## NH4Ni(HCO2)3 (P63)
r2SCAN+rVV10 results
calculated density: 1.92 g cm⁻³
atomisation energy per atom: 4.56 eV/atom

## cubic Mo6SiZn (Pm-3)
r2SCAN+DMFT at 600 K with a fixed double counting, paramagnetic results
energy gap from paramagnetic DMFT: 0.0 eV
DMFT mass renormalization: 1.10
coefficient of the T-linear electronic heat capacity per formula unit in DMFT: 8.4 mJ/(mol K²)
instantaneous local moment from dynamical mean-field theory: 1.739 Bohr magnetons

## ZrRhSb (F-43m)
r2SCAN meta-GGA results
modulus of rigidity: 69 GPa
Young's modulus of elasticity: 180 GPa

## hexagonal AsCTi2 (P63/mmc)
r2SCAN meta-GGA results
magnetic moment per atom: 0.00 Bohr magnetons per atom

## spinel O4Sc2Zn
AFQMC on cohesion (with the RPA's size correction) results
AFQMC cohesive energy: 6.131 eV/atom
fraction of the cohesive energy due to electron correlation: 32 %

## rhombohedral Bi2MgTe4 (R-3m)
r2SCAN+rVV10 results
volume: 32.6 Å3/atom

## cubic N2Si (Pa-3)
r2SCAN+rVV10 results
magnetic moment per atom: 0.00 Bohr magnetons per atom

## MnP-type IrSi
the RPA on formation and cohesion (on r2SCAN's orbitals) results
RPA cohesive energy: 6.50 eV/atom
random-phase-approximation (RPA) formation energy: -0.64 eV/atom
experimental value: formation enthalpy -133.89 kJ/mol

## Ag2CuPS4 (I-4)
the RPA on formation and cohesion (on r2SCAN's orbitals) results
RPA cohesive energy: 3.16 eV/atom
random-phase-approximation (RPA) formation energy: -0.28 eV/atom

## orthorhombic C2GaTi4 (Cmcm)
r2SCAN meta-GGA results
calculated density: 5.21 g cm⁻³
energy above the convex hull of competing phases: 36 meV/atom
atomisation energy per atom: 6.06 eV/atom
electronic DOS g(E_F): 0.50 per eV per atom

## triclinic KS3Sn(100) surface (P-1)
r2SCAN+rVV10 results
surface energy γ: 0.38 J m-2

## rhombohedral Li8O6Pt (R-3)
r2SCAN meta-GGA results
magnetic moment per atom: 0.00 Bohr magnetons per atom

## 19H-SiC (P3m1), (10-11) surface
r2SCAN meta-GGA results
remark: may be polar
surface energy γ: 3.65 J m-2
experimental value: SiC (hexagonal, P63mc): mean surface energy 3 J/m²

## orthorhombic CaNi4O6 (Cmcm), j: 0.3, double counting: following, bands: pbesol, kelvin: 600
PBEsol+DMFT at 600 K with J = 0.3 eV results
proportion of states on the magnetic ions at the poorer edge of the DMFT band gap, defined as 0 if the gap is absent or set by a broad band: 0.00 %

## monoclinic Ca2Ge2Ni (C2/m)
r2SCAN meta-GGA results
magnetic moment per atom: 0.00 Bohr magnetons per atom

## hexagonal CdLiSb (P63mc)
r2SCAN meta-GGA results
magnetic moment per atom: 0.00 Bohr magnetons per atom

## PdBi (P63/mmc)
r2SCAN meta-GGA results
volume: 22.6 Å3/atom
experimental value: volume 22.04 Å³/atom (diffraction)

## KLiTiF6 (Pnma)
G₀W₀@r2SCAN, before the exciton results
one-shot GW bandgap before subtracting the exciton binding energy: 9.34 eV

## BaSi6N8 (Imm2)
r2SCAN meta-GGA results
bulk modulus B: 171 GPa

## monoclinic BBiO3 (P21/c)
HSE06 hybrid DFT results
calculated minimum direct band gap: 4.41 eV

## triclinic BiCa2MnO6 (P-1)
HSE06 hybrid DFT results
maximum magnetic moment on an individual atom: 3.30 Bohr magnetons
magnetization: 0.00 T
energy advantage of parallel spin alignment over the best alternative arrangement: -15 meV per magnetic atom

## monoclinic Bi2IInSe4(10-1) surface (C2/m)
r2SCAN+rVV10 results
IP: 5.90 eV

## Fe6AlGe (P4/mmm)
r2SCAN meta-GGA results
magnetization μ_0M (r2SCAN): 1.77 T

## rhombohedral Co3FeGe(11-20) surface (R3m)
r2SCAN meta-GGA results
electron work function: 4.73 eV